formula  symmetry  case  theory  remark  result  experiment
tetragonal TiRh  #123  under biaxial strain of +1% in the (001) plane  r²SCAN-L  doubtful  energy relative to the unstrained structure 1.979 meV/atom  -
hexagonal NbMoC2  #187  -  r²SCAN  -  formation enthalpy -0.2 eV/atom  -
AlVO4  Cmcm  -  r²SCAN  -  formation enthalpy -2.9 eV/atom  -
Pd6AuAg  P4/mmm  -  PET-MAD-S 1.6 (machine-learned potential)  -  elastic stiffness constant C44 57.72 GPa; Poisson's ratio (Voigt–Reuss–Hill average) 0.377; polycrystalline P-wave velocity 4.033 km/s; speed of sound (shear waves, polycrystal) 1.793 km/s; θ_D^el 241.2 K  -
triclinic C20H20S2  #2  -  PET-MAD-S 1.6+D3(BJ) (machine-learned potential)  doubtful: it relaxed to a cell whose proportions differ from the given one's by over 8%  atomic volume 9 Å^3/atom  volume 10.03 Å³/atom (300 K, diffraction)
wurtzite InP  P63mc  -0.8% biaxial strain in the (10-10) plane  RS-DDH  -  calculated band gap 1.3 eV  InP (P63mc): band gap 1.42 eV (nanostructure, 300 K, photoluminescence)
tetragonal ordered Hf0.5Ti0.5Rh3  #123  under biaxial strain of +1.2% in the (001) plane  r²SCAN  -  density of states within about 0.2 eV of the Fermi energy 0.870 states/eV per atom; energy relative to the unstrained structure 4.698 meV/atom; direction-averaged in-plane stress σ_ip (positive for tension) 4.159 GPa  -
monoclinic ordered In0.5Al0.5Te  #8  -  MACE-MPA-0 (machine-learned potential)  -  formation enthalpy -0.4 eV/atom  -
cubic silicon disulfide  #205  -  r²SCAN+D3(BJ)  -  density 3.324 g/cm³; average nearest-neighbor distance 2.327 Å; lattice constant a 5.691 Å; smallest separation between any silicon atom and another atom 2.327 Å  SiS2 (Ibam): density 2020 kg/m³ (298 K)
B2 PdCu  Pm-3m  -  CHGNet 0.3.0 (machine-learned potential)  -  arithmetic mean of the Voigt and Reuss shear moduli 22.40 GPa; isotropic Young's modulus in the Voigt–Reuss–Hill (VRH) scheme 64.17 GPa; elastic stiffness constant C11 163.9 GPa; elastic stiffness constant C12 154.8 GPa; elastic stiffness constant C44 54.71 GPa; Poisson's ratio (Voigt–Reuss–Hill average) 0.432  -
cubic Li2PtAl  #216  -  AM05  -  density of states within about 0.2 eV of the Fermi energy 0.338 states/eV per atom; average band velocity magnitude at E_F 8.695 10⁵ m/s; arithmetic mean of the Voigt and Reuss shear moduli 40.85 GPa; isotropic Young's modulus in the Voigt–Reuss–Hill (VRH) scheme 106.5 GPa; elastic stiffness constant C11 117.0 GPa; elastic stiffness constant C12 77.45 GPa  -
monoclinic Ga8In4AsPSb10  #8  -  r²SCAN  -  formation enthalpy -0.2 eV/atom  -
karrooite (MgTi2O5)  Cmcm  +0.8% biaxial strain in the (010) plane  HSE  -  calculated band gap 4.4 eV  unstrained MgTi2O5 (pseudobrookite, Cmcm): band gap 3.4 eV
rhombohedral LuOH  #166  -  MACE-MPA-0 (machine-learned potential)  -  arithmetic mean of the Voigt and Reuss shear moduli 65.32 GPa; isotropic Young's modulus in the Voigt–Reuss–Hill (VRH) scheme 164.4 GPa; elastic stiffness constant C11 224.0 GPa; elastic stiffness constant C12 98.69 GPa; elastic stiffness constant C13 52.27 GPa; elastic stiffness constant C33 181.6 GPa  -
tetragonal TiW  #131  -  LDA  doubtful: it includes the strain energy of another functional's geometry  total-energy difference E − E(ordered Fd-3m) 5.813 meV/atom  -
cubic Na3VTe4  #215  -  PET-OMAD-S (machine-learned potential)  -  bulk elastic modulus 6 GPa  -
tetragonal WTiO4  #109  under biaxial strain of +2.4% in the (001) plane  GGA-PBEsol  doubtful: the average over energy may be far from the value at the Fermi level itself, and can even change the other way  density of states within about 0.4 eV of the Fermi energy 0.488 states/eV per atom  -
monoclinic In2Ga3P4As  #8  -  r²SCAN  -  atomic volume 23 Å^3/atom  -
TiIr  P4/mmm  -1.6% uniaxial strain along [001]  HSE12s+SOC  -  atomic volume 15 Å^3/atom  unstrained TiIr (P4/mmm): volume 14.74 Å³/atom (diffraction)
Li2O  Pnma  -  PET-MAD-S 1.6+D3(BJ) (machine-learned potential)  -  atomic volume 7 Å^3/atom  Li2O (Fm-3m): volume 8.18 Å³/atom (diffraction)
cubic Al3S4  #215  -  MACE-MPA-0 (machine-learned potential)  without LO-TO splitting  highest-frequency Γ mode without LO–TO splitting 391 cm^-1  -
orthorhombic BaCaAl2Bi4  #74  -  GGA-PBEsol  doubtful  density of states within about 0.4 eV of the Fermi energy 0.428 states/eV per atom  -
monoclinic tantalum diarsenide  #12  uniaxial strain ∥ [010]: -3%  r²SCAN  -  atomic volume 18 Å^3/atom  -
tetragonal Cs4RbAuO2S  #123  -  RS-DDH  -  calculated E_g^dir 3.375 eV  -